First-principles data

[PBE] rock-salt BaS [Fm-3m]: K_0 = 42 GPa [expt.: bulk modulus 55.1 GPa (high-pressure X-ray diffraction)]
[MACE-MPA-0+D3(BJ) (machine-learned potential)] ScAlIn₂O₆ [R3, no. 146]: K_0 = 178 GPa